* copper aluminum ditelluride (Pm), at a pressure of 1 GPa: PBEsol+D3(BJ) theoretical band gap E_g 0.50 eV; vs expt.: CuAlTe2 (I-42d) at ambient pressure: band gap = 2.06 eV (approximate)
* Cu₂Co₂PtNi (P4/mmm): DFT (r2SCAN) magnetic moment per atom 0.75 μB/atom
* BaMgS₂O₈ (P3̄m1): DFT (PBEsol) (remark: doubtful) harmonic average of the effective mass of holes over crystal directions 2.173 m_0
* Be₄SO₃ (P4̄3m): DFT (PBEsol) average electron effective mass 0.45 m_0
* LuGe₂TaO₈ (I4̄): DFT (r2SCAN) mean atomic volume 10.4 Å³ per atom
* KGaPo2 (I4/mcm): SCAN (remark: doubtful: it includes the strain energy of another functional's geometry) E_form -0.52 eV per atom
* Cu2CdSiS3Se (Cm): hybrid DFT (HSE06) theoretical band gap E_g 2.09 eV
* HfGa₇ (Fm3̄m): DFT (PBEsol) mean atomic volume 17.2 Å³ per atom
* Lu₂C₃N₆ (R3̄c): rev-vdW-DF2 mean atomic volume 15.2 Å³ per atom; vs expt.: volume = 15.13 Å³/atom (293 K, diffraction)
* Mg₂CdZnSe₄ (R3m): DFT (r2SCAN) a-axis length 4.185 angstrom, cell length c 41.15 angstrom, density ρ 4.329 g/cc, ⟨d_NN⟩ 2.539 angstrom
* K₂SCl₄ (I4/mmm): hybrid DFT (HSE06) lowest optical phonon frequency at Γ (imaginary shown as negative) 55.27 cm-1
* CaScAu₂Ga₂ (P3̄m1), at a pressure of 8 GPa: vdW-DF3-opt1 DOS within ~0.2 eV of E_F 0.378 states/eV per atom
* InGa₂AlAs₃P (Cm): DFT (PBEsol) highest zone-center phonon frequency of the computed cell 388.6 cm-1, mixing energy relative to InGa₂AlP₄ and InGa₂AlAs₄ in the P4̄2m structure 4.999 meV atom⁻¹
* MgCdZn2 (I4/mmm), on the lattice of MgAuZn2: DFT (LDA) DOS within ~0.2 eV of E_F 0.283 states/eV per atom, mean Fermi velocity ⟨v_F⟩ 11.60 10⁵ m/s
* rock-salt ZrC (Fm-3m), +3% biaxial strain in the (110) plane, other dimensions held: LDA+SOC theoretical band gap E_g 0.00 eV
* HfTi₃Rh₄As₄ (P4̄3m): SOGGA11 (remark: doubtful) ε(0) 26.0